Experiment gives MgTi2O5 (Cmcm) a formation enthalpy of -2509 kJ/mol (298 K, NIST-JANAF thermochemical tables). r²SCAN+rVV10 predicts that MgTi2O5 (space group #59) (remark: doubtful: it includes the strain energy of another functional's geometry) has a heat of formation of -3.17 eV per atom. SevenNet-0 (machine-learned potential) predicts that Ba2NI (space group #166) has a lowest zone-centre optic mode frequency (negative when imaginary) of 52.64 cm-1. WC predicts that a sheet of Bi2S3 (+1% biaxial strain in its plane) has an ionization potential of 6.68 eV. MACE-MPA-0 (machine-learned potential) gives MnFePtNi5 (space group #74) a cell volume per atom of 12.0 Å³ per atom. MACE-MPA-0 (machine-learned potential) gives ZrTiSi4 (space group Amm2) (-2.4% biaxial strain in the (100) plane) a cell volume per atom of 15.0 Å³ per atom. r2SCAN meta-GGA predicts that YAlN2 (space group #123) has a hole eff. mass (directional harmonic avg.) of 0.292 m_0, a Voigt–Reuss–Hill shear modulus of 143.2 GPa, an E_Hill of 342.9 GPa, a c11 of 384.9 GPa and a c12 of 67.90 GPa. PW91 gives a sheet of SnBiSbTe4 (in-plane strain: +3%, biaxial) a conduction band minimum below the vacuum level of 4.85 eV. r²SCAN+rVV10 gives tetragonal CaO2 (space group I4/mmm) a cell volume per atom of 11.8 Å³ per atom. GFN1-xTB (tight binding) predicts that PtSe (space group #194) has a cell volume per atom of 19.8 Å³ per atom. When Si (3-layer polytype, Fd-3m) is measured, the Debye temperature is 625 K (calorimetric, fitted where Cm = half of 3R). When Si (Fd-3m) is measured, the longitudinal speed of sound is 8.929 km/s (298 K, quasi-isotropic) and the transverse speed of sound is 5.5 km/s. DFT-LDA predicts that hexagonal diamond Si (space group #194) has a v_L (polycrystal) of 8.622 km s⁻¹, a polycrystalline shear wave velocity of 5.087 km s⁻¹ and a θ_D^el of 618.6 K. PBE0@PBE predicts that CdSnO2 (space group #11) (pressurized to 2 GPa) has a computed energy band gap of 1.67 eV. GGA-PBE gives Ag3CuIn4 (space group #25) (under biaxial strain of -0.75% in the (001) plane) a N(E) within ~0.2 eV of E_F of 0.376 states/eV per atom.